* FeBr3 in R-3: rVV10 average volume per atom 27 A^3/atom
* L12 LuGa3: MACE-MPA-0 (machine-learned potential) ΔE_f -0.5 eV per atom; vs experiment: formation enthalpy -209 kJ/mol (high-temperature direct synthesis calorimetry)
* RuNi2Cu2 in Imm2: MACE-MPA-0 (machine-learned potential) G_VRH 71.11 GPa, Young's modulus (Voigt–Reuss–Hill average) 187.7 GPa, Poisson's ratio (Voigt–Reuss–Hill average) 0.320, polycrystalline longitudinal sound velocity 5.307 km/s, transverse wave speed c_T in a polycrystalline solid 2.731 km/s, Debye characteristic temperature from elastic data 397.3 K
* LuFeSi in P-62m: PBEsol ρ 9.052 g/cm^3, nearest-neighbor distance averaged over all atoms 2.571 Å, a 6.447 Å, cell parameter along the c axis 3.959 Å, shortest distance between iron and a neighbouring atom 2.440 Å